Computed values

compound	symmetry	case	lab value	theory	result
SnS	Pnma	-	volume 24.54 Å³/atom (diffraction)	LDA	V/N 23.0 Å³ per atom
Ru3Ir	Pmm2, No. 25	+0.75% biaxial strain parallel to (010)	-	WC	density of states N(E) averaged over approximately EF ± 0.2 eV 0.826 states/eV per atom; average vF 5.710 10⁵ m/s
MnPtAs	F-43m	no spin	-	MS2	V/N 16.6 Å³ per atom
ordered In0.5Ga0.5Se	R3m, No. 160	-1.6% biaxial strain parallel to (0001)	-	LDA	lowest q = 0 optical phonon frequency ν_opt (minus sign if imaginary) 47.48 1/cm